Simulation summary

1. TiTa3Co8 in P3m1, -0.75% uniaxial strain along [0001]: PBEsol volume 12.0 Å3/atom
2. NbTaS5 in I4mm, at 2 GPa: PBEsol volume 32.3 Å3/atom
3. PdPt6Li in P4/mmm, uniaxial strain ε = -1% along [001]: PBE mean transverse normal strain 0.378 %
4. MnAu in Pm-3m: PW91 (remark: not the ground state) D(E) averaged from about 0.2 eV below to about 0.2 eV above EF 0.659 states/eV per atom, mean magnitude of the group velocity on the Fermi surface 5.629 10⁵ m/s, spin polarisation near the Fermi level -50.08 %, max. atomic spin moment ms 3.832 Bohr magnetons, ħω_p (directional average) 6.912 eV, ρ0λ averaged over transport directions 8.216 10⁻¹⁶ Ω m²; vs expt.: MnAu (CsCl type, tetragonally distorted at room temperature, P4/mmm): ordered moment = 4.6 μB (for Mn, extrapolated to 0 K)
5. MgHfTiO5 in Amm2: PBEsol E_form -3.18 eV/atom
6. Ga2B3N3Sb2 in Cm: PBE D(E) averaged from about 0.2 eV below to about 0.2 eV above EF 0.175 states/eV per atom
7. PbLi3 in Fm-3m: r2SCAN volume 18.7 Å3/atom; vs expt.: volume = 18.69 Å³/atom (diffraction)
8. HgCd3Se2Te2 in P3m1: mBJ calculated Eg (direct) 0.730 eV
9. HgGeTe2, sheet, +1.2% biaxial strain in its plane: PW91 (remark: doubtful: the gap is so narrow that the bands may be crossed or inverted) calculated Eg (direct) 0.249 eV
10. AlGa3P4 in P3m1, uniaxial strain ε = +1% along [0001]: GFN1-xTB (tight binding) volume 22.4 Å3/atom
11. SnSiO4 in P-6m2: PBE density 2.558 g/cc, avg. NN distance rNN 1.696 Å, unit cell dimension a 5.784 Å, c 9.447 Å, mean bond length between the Sn site and its 4 nearest neighbours 1.922 Å
12. MnSiSb2 in P3m1, +3% biaxial strain in the (0001) plane: LDA total magnetic moment per atom 0.84 μB/atom